According to PET-MAD-S 1.6 (machine-learned potential), Al2 As5 In5 Sb2 (R3m) (remark: without LO-TO splitting) has a highest Γ-point phonon frequency of 363 cm-1.

At the r2SCAN meta-GGA level, Ca1 Ge1 N1 (P4/nmm) (+2% axial strain in the [001] direction) (remark: without LO-TO splitting) shows a highest Γ-point phonon frequency of 716 cm-1.

According to GFN1-xTB (tight binding), Bi1 Ga1 In4 P4 (Imm2) (remark: without LO-TO splitting) has a highest Γ-point phonon frequency of 337 cm-1.

At the r2SCAN meta-GGA level, Ti4RuCu3 (P4mm) (remark: without LO-TO splitting) shows a highest Γ-point phonon frequency of 295 cm-1.

According to DFT (PBEsol), Ca1 Fe1 Mn1 P2 (I-4m2) (remark: without LO-TO splitting) has a highest Γ-point phonon frequency of 436 cm-1.

At the r2SCAN meta-GGA level, Pb2HfOS3 (Immm) (remark: without LO-TO splitting) shows a highest Γ-point phonon frequency of 485 cm-1.

According to r2SCAN meta-GGA, Bi1 Ga1 O3 (Pcca) (+2.4% axial strain in the [001] direction) (remark: without LO-TO splitting) has a highest Γ-point phonon frequency of 736 cm-1.

At the DFT (PBEsol) level, F4 La1 Lu3 S4 (Imm2) (remark: without LO-TO splitting) shows a highest Γ-point phonon frequency of 418 cm-1.

At the r2SCAN meta-GGA level, Be1 Pb1 S4 Zn2 (I-42m) (remark: without LO-TO splitting) shows a highest Γ-point phonon frequency of 509 cm-1.

At the rVV10 level, ZrTiSnS6 (P3m1) (-2% uniaxial strain along [11-20]) (remark: without LO-TO splitting) shows a highest Γ-point phonon frequency of 354 cm-1.

At the PET-MAD-S 1.6 (machine-learned potential) level, Hf1 N3 W2 (R32) (remark: without LO-TO splitting) shows a highest Γ-point phonon frequency of 601 cm-1.

At the PET-MAD-S 1.6 (machine-learned potential) level, ordered Cs0.5Rb0.5SnF3 (Amm2) (remark: without LO-TO splitting) shows a highest Γ-point phonon frequency of 495 cm-1.

At the HSE06 hybrid DFT level, Al2 V1 Zr1 (I4/mmm) (remark: without LO-TO splitting) shows a highest Γ-point phonon frequency of 317 cm-1.

As measured, In1 O4 Ta1 (P2/c) has a highest zone-centre phonon of 829 cm⁻¹ (powder, Raman scattering). At the HSE06 hybrid DFT level, In1 O4 Ta1 (F-43m) (remark: without LO-TO splitting) shows a highest Γ-point phonon frequency of 1029 cm-1.

At the MACE-MPA-0 (machine-learned potential) level, Au1 Cd2 Zn3 (R-3m) (remark: without LO-TO splitting) shows a highest Γ-point phonon frequency of 248 cm-1.

According to r2SCAN+rVV10, Sn2WMoTe8 (P3m1) (remark: without LO-TO splitting) has a highest Γ-point phonon frequency of 280 cm-1.